First-principles data

Crystal; Space group; System; Functional; Calculated lowest direct bandgap [eV]; experimental value
SrCa2F6; P-3m1; -; HSE06@PBE; 9.473; -
MgPbO3; R3c; -; SCAN; 1.286; -
ordered InSe0.5S0.5; R3m; freestanding sheet, 1-layer slab; HSE06@PBE; 2.591; -
4H-tin disulfide; -; freestanding sheet, 3-layer slab; LDA; 1.442; bulk SnS2 (CdI2 type (C6), P-3m1): smallest direct gap = 2.88 eV (direct transition, optical absorption)
In2TeSe; R3m; sheet, 2 layers; HSE06@PBE; 1.407; -
hafnium silicate (HfSiO4); Cmmm; -; r2SCANh; 3.345; -
ε-gallium telluride; -; freestanding sheet, 2-layer slab; r2SCAN+rVV10; 1.622; GaTe (P63/mmc): smallest direct gap = 1.45 eV (film, optical transmission)
CsHClF; Ima2; (010) surface, 6.9 Å film; HSE06; 6.423; -
HfS2; P63/mmc; sheet, 4 layers; LDA (VWN); 0.871; -
ScSb3Se2Te4; Pm; freestanding sheet, 2-layer slab; PBE+D3(BJ); 0.416; -
Hg3ZnSe2Te2; Cm; (010) surface, 10.9 Å film; PBEsol; 0.552; -
MgAl2N2; R-3m; -; LDA; 1.778; -